| crystal | symmetry | case | functional | remark | result | lab value |
|---|---|---|---|---|---|---|
| Mg5HgTe6 | P3m1 | - | PBE | - | mass density 4.316 g cm⁻³; average nearest-neighbor distance ⟨dNN⟩ 2.825 angstrom; lattice parameter a 4.626 angstrom; length of lattice vector c 22.58 angstrom; ⟨d⟩ from the Mg site to its 4 NNs 2.822 angstrom | - |
| A15 Nb3Sb | - | - | rev-vdW-DF2 | - | average DOS within approximately ±0.2 eV of the Fermi level 0.589 states/eV per atom | - |
| WCoNiSi6 | P3m1 | - | PBE | - | average DOS within approximately ±0.2 eV of the Fermi level 0.278 states/eV per atom | - |
| TaVC2 | R-3m | - | PBE | - | average volume per atom 10.2 Å³ per atom | - |
| HfZrO4 | Cmmm | - | SevenNet-l3i5 (machine-learned potential) | - | formation enthalpy -3.41 eV atom⁻¹ | - |
| InTe-I | - | uniaxial ε_[110] = -2.25%, ε⊥ = 0 | PET-OMAD-S (machine-learned potential) | without LO-TO splitting | highest optical phonon frequency at Γ 184 1/cm | - |
| MoGa4 | Immm | pressurized to 4 GPa | PBEsol | - | average volume per atom 16.3 Å³ per atom | - |
| SnSi3O8 | Cmmm | - | r2SCAN | - | average volume per atom 8.8 Å³ per atom | - |
| L11 PtCu | R-3m | - | PBE | - | average DOS within approximately ±0.2 eV of the Fermi level 0.433 states/eV per atom; Fermi velocity averaged over the Fermi surface 7.277 10⁵ m/s | - |
| MgGeO3 | C2/m | - | PBEsol | - | lattice parameter a 11.04 angstrom; cell parameter along the b axis 2.949 angstrom; length of lattice vector c 6.456 angstrom; mass density 4.747 g cm⁻³; average nearest-neighbor distance ⟨dNN⟩ 1.869 angstrom; angle β between the conventional lattice vectors a and c 105.3 degrees | MgGeO3 (ilmenite, R-3): density = 4.97 g/cm³ |
| MnCo | P4/mmm | under biaxial strain of -2% in the (110) plane | PBEsol | - | average volume per atom 9.9 Å³ per atom | - |
| GaAl3N4 | Cm | under biaxial strain of -2.25% in the (001) plane, other dimensions fixed | LDA | - | calculated E_gap 4.11 eV | Al0.75Ga0.25N (alloy, wurtzite, P63mc): band gap = 5.25 eV (film, 300 K, deep-UV photoluminescence) |
| NbW4C5 | P-6m2 | - | PBE | - | average DOS within approximately ±0.2 eV of the Fermi level 0.261 states/eV per atom | - |
| YPtGa | P-62m | - | WC | - | average volume per atom 19.2 Å³ per atom | - |
| Cd2HgZnSe4 | Cm | - | PBE | - | average volume per atom 28.3 Å³ per atom | - |
| wurtzite BeTe | P63mc | +0.75% uniaxial strain along [11-20] | PBE+SOC | - | calculated minimum direct band gap 3.046 eV | unstrained BeTe (zinc blende, F-43m): smallest direct gap = 4.1 eV (300 K, optical reflection) |
| In2GaAlO4 | P-31m | -1.5% biaxial strain in the (0001) plane | PBE | - | strain energy per atom 6.578 meV per atom; ⟨σ∥⟩ (tension positive) -5.428 GPa | - |
| Y3VCo8 | R3m | - | PBE | - | average volume per atom 14.6 Å³ per atom | - |
| Sr3Zr2TiO9 | Cmmm | shear strain of +1.5% between the [010] and [100] directions | PBE0+D3(BJ)-ATM | - | calculated minimum direct band gap 5.221 eV | - |
| SnSiC2 | P63mc | shear strain of +1.5% between the [1-100] and [0001] directions | GW (G0W0 from PBE) | - | calculated E_gap 1.70 eV | - |
| ZrTiO4 | I-4m2 | under biaxial strain of +2% in the (001) plane | HSE06 | - | calculated minimum direct band gap 3.963 eV | unstrained ZrTiO4 (alloy, Pbcn): band gap = 3.65 eV (diffuse reflectance at room temperature) |
| Pt3Au5 | P4mm | - | PET-OMat-S (machine-learned potential) | - | lowest optical phonon frequency at Γ (imaginary shown as negative) 23.52 1/cm | - |
| FeCl2 | Pnn2 | - | PBEsol | - | average volume per atom 19.2 Å³ per atom | FeCl2 (R-3m): volume = 21.91 Å³/atom (diffraction) |
| NaMnAsO4 | Pnma | shear strain of +2.4% between the [010] and [100] directions | PBE | not the ground state | average nearest-neighbor distance ⟨dNN⟩ 1.865 angstrom; shortest As–neighbor distance in the first coordination shell 1.703 angstrom; distance from arsenic to the furthest atom in its first coordination sphere 1.737 angstrom | - |